DFT results

formula, space group, case, functional, remark, result, measured
tetragonal ordered W₀.₇₅Mo₀.₂₅O₃, #107, "ε_[001] = -0.8%, uniaxial", DFT (r2SCAN), -, mean transverse strain 0.131 %, -
monoclinic Al₂Ga₂N₃Sb, #6, -, PET-MAD-S 1.6 (machine-learned potential), -, formation energy -0.54 eV/atom, -
monoclinic Ag₃V₆O₁₃, #12, -, PBE+U, -, largest spin moment on one atom 1.530 μB, -
zinc-blende CdS, -, ε_biax = +0.75% in the (110) plane, Stillinger-Weber (force field), -, volume 25.1 Å³/atom, unstrained CdS (F-43m): volume 24.81 Å³/atom (diffraction)
hexagonal ordered Cd₀.₈Hg₀.₂Se, #186, -, MACE-MPA-0+D3(BJ) (machine-learned potential), -, lowest optical phonon at the zone centre (negative if imaginary) 10.78 cm⁻¹, -
YSc2Al2N5, R3m, -, DFT (PBE), -, formation energy -1.43 eV/atom, -
TaNb2C3, Immm, +2% biaxial strain in the (001) plane, DFT (r2SCAN), without LO-TO splitting, highest zone-center phonon 634 cm-1, -
monoclinic W₂SiGeO₈, #6, -, DFT (PBE), -, volume 10.1 Å³/atom, -
rhombohedral Pb₂ZnCuO₆, #146, -, DFT (PBEsol), -, formation energy -0.89 eV/atom, -
orthorhombic TiSrO₃, #38, -, DFT (PBEsol), -, formation energy -3.28 eV/atom, "TiSrO3 (cubic, Pm-3m): formation enthalpy -1670.7 kJ/mol (298 K)"
cubic GeF₂, #225, -, DFT (LDA), -, theoretical band gap 3.67 eV, -
hexagonal CrWSe₄, #187, -, rev-vdW-DF2, -, bulk modulus 49 GPa, -